* boron nitride (space group P-6m2), freestanding sheet, N = 4 layers: HSE06 hybrid DFT theoretical band-gap energy 5.7 eV [experiment: BN (P-6m2): optical gap 5.83 eV (film, 1 layer, UV-vis absorption)]
* (11-20) ordered AlP0.5As0.5 surface (space group P3m1), 7.9 Å thick film: HSE06 hybrid DFT theoretical band-gap energy 2.5 eV
* Pt (space group Fm-3m), (111) surface, 6.8 Å film: DFT (PBE) theoretical band-gap energy 0.0 eV [experiment: bulk Pt (Fm-3m): band gap 0 eV (a metal, no gap)]
* wurtzite copper(I) chloride (space group P63mc): DFT-LDA theoretical band-gap energy 0.4 eV [experiment: CuCl (F-43m): band gap 3.4 eV (direct)]